Calculated properties

MnAl2Si (space group P63/mmc) by DFT-r2SCAN => bulk modulus 132 GPa
Be5Te3Se2 (space group I-4m2) by DFT-r2SCAN (remark: another defect is cheaper) => energy of the cheapest swap of two unlike atoms 9.66 eV
beta-GdH2, carbon in an interstitial position by DFT-r2SCAN => binding energy of one added C atom -1.16 eV, volume that one added C atom takes up 6.9 Å³, change of the cell's net moment with one C atom added 0.00 μB
Sc3Ge2 (space group P4/mbm), interstitial F by DFT-r2SCAN (remark: in a cell of 20 atoms) => binding energy of one added F atom 5.16 eV, volume that one added F atom takes up 2.5 Å³
HgZn2Se3 (space group Cc), (010) surface by r²SCAN+rVV10 => ionization energy 5.8 eV
PbMg2F6 (space group P-31m) by r²SCAN+rVV10 => bulk modulus 76 GPa
ScOsB2 (space group Pnma) by r²SCAN+rVV10 => bulk modulus 245 GPa
GaAl3O6 (space group R-3) by r²SCAN+rVV10 => density 4.69 g/cm³, energy above competing phases 10 meV/atom, cohesive energy 6.19 eV/atom
Na2Mn(SO4)2 (space group C2/c) by r²SCAN+U => shear modulus 27 GPa, Young's modulus 68 GPa
SnWO4 (space group Pnna) by DFT-r2SCAN => volume 14 Å³ per atom; vs experiment: volume 13.65 Å³/atom (diffraction)
HfB12 (space group Fm-3m) by DFT-r2SCAN => calculated band gap 0.0 eV
Ag2CdGeTe4 (space group I-4) by r²SCAN, intrinsic part, bands filled at 300 K => spin Hall conductivity in r2SCAN 1 ħ/e S/cm, spin Hall conductivity in r2SCAN with the spin along its own flow 1 ħ/e S/cm
tetradymite-type Sb2Te2Se by rev-vdW-DF2 => magnetic moment 0.0 μB per atom
BiMg2O4 (space group C2/m), neutral Bi vacancy, Bi-rich by DFT-r2SCAN => formation energy 1.9 eV
Sr32NbV7N32 (space group P1) by DFT-r2SCAN => bulk modulus 68 GPa
perovskite CaSnO3, (010) surface by band alignment in G0W0 (on r²SCAN's bands) (remark: from the mean of two faces 1.5 eV apart; about 1.4 eV more on a face of like energy) => ionisation energy by G0W0 7.33 eV, electron affinity by G0W0 at the most stable face 2.46 eV; vs experiment: CaSnO3 (Pnma): ionisation energy 8.207 eV (film, 17 nm, in situ UPS)